crystal; symmetry; case; functional; remark; result; experiment
FeI2; P-3m1; -; rev-vdW-DF2; -; "density of states within about 0.4 eV of the Fermi level 1.030 states/eV per atom; largest spin moment on one atom 3.339 μB"; ordered moment = 3.7 μB (for Fe)
W₃AlC₂; P6₃/mmc; -; DFT-LDA; -; density of states within about 0.4 eV of the Fermi level 0.661 states/eV per atom; -
rhombohedral B₁₃C₂; -; (10-10) biaxial strain, ε_∥ = +1.5%, ε_⊥ = 0; DFT (PBEsol); -; density of states within about 0.4 eV of the Fermi level 0.209 states/eV per atom; -
LuLaRu₆Sn₄; P6/mmm; 3 GPa; r2SCAN meta-GGA; doubtful; density of states within about 0.4 eV of the Fermi level 0.827 states/eV per atom; -
NbMoS4; P-3m1; -; DFT-LDA; doubtful: the average over energy may be far from the value at the Fermi level itself, and can even change the other way; density of states within about 0.4 eV of the Fermi level 0.354 states/eV per atom; -
RuMo₃Si₈; Cmmm; -; DFT (PBE); -; density of states within about 0.4 eV of the Fermi level 0.335 states/eV per atom; -
orthorhombic LaMnO₃; -; (001)-plane biaxial strain: +1.6%; TPSS; -; "density of states within about 0.4 eV of the Fermi level 0.148 states/eV per atom; spin polarisation near the Fermi level 64.90 %; largest spin moment on one atom 3.638 μB"; unstrained LaMnO3 (perovskite, Pnma): ordered moment = 3.9 μB (for Mn)
Heusler LiAg₂Sn; -; -; DFT-LDA; doubtful; density of states within about 0.4 eV of the Fermi level 0.238 states/eV per atom; -